First-principles data

DFT (PBEsol) predicts that Ag2Au3Zn3 (P4mm) has a heat of formation of -0.16 eV per atom.
r2SCAN+rVV10 gives InSbTe3 (P2/m) a volume per atom of 31.9 Å³/atom.
HSE06 hybrid DFT gives Li4NCl (R-3m) a heat of formation of -0.92 eV per atom.
r2SCAN meta-GGA predicts that La2Pt8As (Amm2) has a heat of formation of -0.95 eV per atom.
r2SCAN meta-GGA predicts that a Na3Zn2SbO6(11-1) slab (C2/m) has an E_surf of 0.91 J/m².
r2SCAN+rVV10 predicts that a Mn3Pd7(001) slab (C2/m) has an E_surf of 2.13 J/m².
r2SCAN meta-GGA predicts that CuHgInTe3 (C2221) has a heat of formation of -0.31 eV per atom.
r2SCAN meta-GGA gives CuZn2InSe4 (I-42m) an incompressibility of 63 GPa.
r2SCAN meta-GGA gives CsS3 (P-1) a volume per atom of 31.9 Å³/atom. When it is measured, the volume is 30.64 Å³/atom (diffraction).
r2SCAN meta-GGA gives a KCa2LaF8(111) slab (P4/mmm) an E_surf of 0.40 J/m².
r2SCAN+rVV10 predicts that NiGeSb (Pbca) has a calculated band gap of 0.00 eV.
r2SCAN+rVV10, with independent particles gives Pd2SnBi (Pmmn) a film extinction coefficient at 193 nm of 1.82 and a film refractive index at 193 nm of 1.23.
r2SCAN+rVV10, from the optical spectrum gives Zr5Sn4 (P63/mcm) an ω_p,intra of 2.88 eV.
r2SCAN meta-GGA gives Sr2Sc2(B2O5)(BO3)2 (P-1) a crystallographic density D_x of 3.65 g/cm3, a ΔE vs. competing phases of 0 meV per atom and a crystal binding energy relative to isolated atoms of 6.73 eV per atom.
r2SCAN meta-GGA gives Sc4GeSe3 (I4/mmm) a width of the energy window where the principal components of Re ε differ in sign of 0.00 eV, a chroma C* of 1, a lightness in CIE L*a*b* colour space of 65, an a* of -1, a b* (yellowness/blueness) of 0.0 and a smallest principal plasma frequency ħω_p of 3.50 eV.
r2SCAN+rVV10 predicts that a tin diselenide(012) slab (P21/c) has an E_surf of 0.20 J/m².